Formula; Space group; Case; experimental value; Method; Computed band gap [eV]
hexagonal Al4SiC4; -; -; band gap = 2.5 eV (hexagonal wurtzite-type Al4SiC4, phase modulated spectroscopic ellipsometry); an optimally tuned hybrid; 2.20
rhombohedral Pt2Cu3; R-3m, rhombohedral; -; -; r2SCAN+rVV10; 0.00
CaPtAl3; I4mm; -; -; r²SCAN; 0.00
rhombohedral Ni3In2Se2; R-3m, rhombohedral; -; -; r2SCAN+rVV10; 0.00
Li16Tl15Zn16AuS32; P1; -; -; r2SCANh; 2.71
Sr2Ga; Pnma; -; -; r2SCAN+rVV10; 0.00
cubic FeZr31N32; Pm-3m, cubic; -; -; r²SCAN; 0.00
tetragonal BaMoO4; -; -; optical gap = 4.47 eV (scheelite, powder, ball-milled 30 min at 850 rpm, crystallite size 27 nm, UV-Vis absorption); HSE; 5.73
triclinic Sr7W16AsO48; P1, triclinic; -; -; r2SCAN+U; 1.12
orthorhombic ThHf2N4; Cmcm, orthorhombic; -; -; r²SCAN; 0.00
tetragonal Ga4SnAs2Te; I-42m, tetragonal; -; -; HSE; 0.57
trigonal NaLaCu2P2; P-3m1, trigonal; -; -; r2SCAN+rVV10; 0.00
monoclinic Zn16PO15; Cm, monoclinic; -; -; B3LYP; 1.51
hexagonal CaSn3O4; P-62c, hexagonal; -; -; HSE; 2.04
CaGaGeH; P3m1; -; -; HSE; 0.95
Co4Al; I4/m; -; -; r²SCAN; 0.00
monoclinic CdZn15O16; Cm, monoclinic; -; -; B3LYP; 2.63
cubic Nb3Sb2Te5; I-43m, cubic; -; -; HSE; 1.25
monoclinic Cs2SiS3; C2/m, monoclinic; -; -; HSE06 with spin-orbit coupling; 4.04
monoclinic BaCr2O4; P21/m, monoclinic; -; -; r2SCAN+rVV10; 2.04
Ag2SnCl6; R-3; -; -; HSE; 3.23
Ba8Mn8O23; Amm2; -; -; r2SCAN+U; 2.27
Sb4Se3S3; Pmc21; -; Sb4Se3S3 (alloy, Pnma): band gap = 1.33 eV (nanostructure, optical absorption); an optimally tuned hybrid with spin-orbit coupling; 1.36
AlS; P63/mmc; -; -; HSE06+D3; 2.00
CdInSbTe; Pmm2; -; -; G0W0 with spin-orbit coupling; 0.50
Rb2HgSe2; Ibam; -; -; G0W0 with spin-orbit coupling; 2.71
orthorhombic BiCuSe2; Pnma, orthorhombic; -; -; r2SCAN+rVV10; 0.51
monoclinic Ag2Zn2TeO6; C2/m, monoclinic; -; -; HSE; 2.13
Na2CoP2O7; P-421m; -; -; r2SCAN+U; 4.17
CaAl28O42; R-3; no spin; -; r²SCAN; 1.53
tetragonal In2SbP; I-42d, tetragonal; -; -; DD-r2SCANH with spin-orbit coupling; 0.71
orthorhombic Mn2Ir; Cmcm, orthorhombic; -; -; r²SCAN; 0.00